Calculated properties

Calculations on orthorhombic MoPO4 (Cmcm, orthorhombic) with DFT-r2SCAN yield a formation energy of -2.1 eV/atom.
With DFT-r2SCAN, we obtain for monoclinic GeTcO4 (P21/c, monoclinic) a formation energy of -1.7 eV/atom.
With r²SCAN+rVV10, we obtain for Cu2Cd2SnSe5 (C2) (no spin) a formation energy of -0.5 eV/atom.
Calculations on BaCu2NbN3 (Cm) (no spin) with DFT-r2SCAN yield a formation energy of -0.6 eV/atom.
With r²SCAN+U, we obtain for trigonal Mo2AlFeNa2O10 (P3m1, trigonal) a formation energy of -2.2 eV/atom.
With r²SCAN+U, we obtain for orthorhombic ZrCr2NiO6 (Pca21, orthorhombic) a formation energy of -2.5 eV/atom.
Calculations on tetragonal ZrInTbS5 (P4/nmm, tetragonal) with r²SCAN+rVV10 yield a formation energy of -1.5 eV/atom.
Calculations on monoclinic Cr2In2O7 (C2/m, monoclinic) with r²SCAN+U yield a formation energy of -1.9 eV/atom.
Calculations on cubic AlNiGe (F-43m, cubic) (non-spin-polarized) with DFT-r2SCAN yield a formation energy of -0.4 eV/atom.
Calculations on GeSb2Se5 (C2/m) with r²SCAN+rVV10 yield a formation energy of -0.1 eV/atom.
With DFT-r2SCAN, we obtain for monoclinic NbTaSi2N6 (Pm, monoclinic) a formation energy of -1.1 eV/atom.
With DFT-r2SCAN, we obtain for orthorhombic YVO4 (yttrium vanadate) (Cmc21, orthorhombic) a formation energy of -3.1 eV/atom.
With r²SCAN+rVV10, we obtain for Cr3Mn2 (I4/mmm) a formation energy of 0.0 eV/atom.
Calculations on monoclinic GaBi2AgO5 (P21, monoclinic) with r²SCAN+rVV10 yield a formation energy of -1.3 eV/atom.
Calculations on orthorhombic Ti3B2 (Cmmm, orthorhombic) with DFT-r2SCAN yield a formation energy of -0.6 eV/atom.
With r²SCAN+rVV10, we obtain for Zn3SnSe5 (R3m) a formation energy of -0.7 eV/atom.
With DFT-r2SCAN, we obtain for tetragonal AlFe2B2 (I41/amd, tetragonal) a formation energy of -0.3 eV/atom.
Calculations on monoclinic AlZn3Sb3 (C2/c, monoclinic) with r²SCAN+rVV10 yield a formation energy of -0.1 eV/atom.
With DFT-r2SCAN, we obtain for monoclinic Zr4Sb2O13 (C2/c, monoclinic) a formation energy of -2.9 eV/atom.
With DFT-r2SCAN, we obtain for BeSnP2 (I-42d) a formation energy of -0.3 eV/atom.
Calculations on monoclinic ZrAlMnO5 (P21/c, monoclinic) with r²SCAN+U yield a formation energy of -3.1 eV/atom.
With DFT-r2SCAN, we obtain for tetragonal Ba2Sb (I4/mmm, tetragonal) a formation energy of -1.1 eV/atom.
Measurements on HgPt (P4/mmm) find a formation enthalpy of -0.09535 eV/atom (quoted). With DFT-r2SCAN, we obtain for hexagonal HgPt (P6/mmm, hexagonal) a formation energy of -0.1 eV/atom.
With r²SCAN+rVV10, we obtain for ScCrTaO7 (P-1) a formation energy of -2.8 eV/atom.
Calculations on monoclinic BiPbAlGaMgLi (Pm, monoclinic) with DFT-r2SCAN yield a formation energy of -0.2 eV/atom.
With DFT-r2SCAN, we obtain for V4ZnSi3 (C2/m) a formation energy of -0.5 eV/atom.
Calculations on trigonal Os18Ta27C26 (P3, trigonal) with DFT-r2SCAN yield a formation energy of -0.5 eV/atom.
Calculations on orthorhombic Ge2SeS (Pmn21, orthorhombic) with rev-vdW-DF2 yield a formation energy of -0.3 eV/atom.
Calculations on cubic Al3GaFe4 (Im-3m, cubic) with DFT-PBEsol yield a formation energy of -0.3 eV/atom.
With r²SCAN+rVV10, we obtain for monoclinic Mo2MgSe7 (P21, monoclinic) a formation energy of -0.7 eV/atom.
With DFT-r2SCAN, we obtain for tetragonal Mn3MoSm2Ge4 (P-4m2, tetragonal) a formation energy of -0.6 eV/atom.
With DFT-r2SCAN, we obtain for monoclinic TaHf2C (P21/m, monoclinic) a formation energy of -0.5 eV/atom.